DFT results

Task: estimate the r²SCAN result for FeRhPdSn [I4̄m2].
Answer: maximum atomic magnetic moment μ_max 3.23 μB, saturation magnetic polarisation J_s 0.67 T, magnitude of the spin polarization at the Fermi level 36 % and energy change from FM to the most stable non-FM ordering 17.1 meV per magnetic atom

Task: estimate the r²SCAN result for TmScF6 [P-6].
Answer: ρ 5.81 g/cm^3 and energy above the convex hull of competing phases 52 meV/atom

Task: estimate the HSEsol result for K2NaAlP2 [Ibam].
Answer: heat of formation -0.63 eV atom⁻¹

Task: estimate the r²SCAN result for RaBa₂Lu₂UO₉ [P3̄m1].
Answer: ρ 8.43 g/cm^3 and energy of cohesion 6.50 eV atom⁻¹

Q: What does GGA-PBE give for CaNi12B6 [R-3m]?
A: The atomic volume is 10.2 Å³/atom.
As measured, it has a volume of 10.22 Å³/atom (diffraction).

Task: estimate the r²SCAN result for YScMn₄ [F4̄3m].
Answer: calculated band-gap energy 0.00 eV

Task: estimate the r2SCAN+rVV10 result for RbNaB₂O₄ [P2₁/m].
Answer: shear modulus G 15 GPa and Young's modulus (Y) 41 GPa

Task: estimate the GGA-PBE result for UIr₂Zn₃ [P6/mmm].
Answer: ρ 13.55 g/cm^3, energy above the convex hull of competing phases 82 meV/atom, energy of cohesion 4.31 eV atom⁻¹ and total DOS at the Fermi energy 1.20 per eV per atom

Task: estimate the r2SCAN+U result for K₃Cr(O₂)₄ [I4̄2m].
Answer: ρ 2.91 g/cm^3 and energy above the convex hull of competing phases 172 meV/atom
Experimentally, it has a density of 2.89 g/cm³ (tetragonal).

Q: What does GGA-PBE give for KNi2P [Pmmn]?
A: The atomic volume is 19.5 Å³/atom.

Task: estimate the r²SCAN result for CaNiC₂ [Cc].
Answer: net magnetic moment μ 0.00 Bohr magnetons per atom

Q: What does r2SCAN+U give for MnFe₂O₃ [P4̄m2]?
A: The maximum atomic magnetic moment μ_max is 3.94 μB, the saturation magnetic polarisation J_s is 0.00 T and the energy change from FM to the most stable non-FM ordering is -110.5 meV per magnetic atom.

Q: What does r2SCAN+rVV10 give for RhTe₃ [Im3̄]?
A: The atomic volume is 27.4 Å³/atom.

Task: estimate the r²SCAN result for Mn₂Fe₅Al [P4/mmm].
Answer: net magnetic moment μ 2.46 Bohr magnetons per atom

Q: What does r²SCAN give for UZrTe₈ [P4/mcc] (remark: the magnetic order is undecided)?
A: The maximum atomic magnetic moment μ_max is 2.03 μB, the saturation magnetic polarisation J_s is 0.07 T, the magnitude of the spin polarization at the Fermi level is 72 % and the energy change from FM to the most stable non-FM ordering is 0.0 meV per magnetic atom.

Q: What does r²SCAN give for BaAl₂O₄ [Ima2]?
A: The ρ is 4.16 g/cm^3 and the energy of cohesion is 6.26 eV atom⁻¹.
Measurements on BaAl2O4 (P63) find a density of 3.99 g/cm³.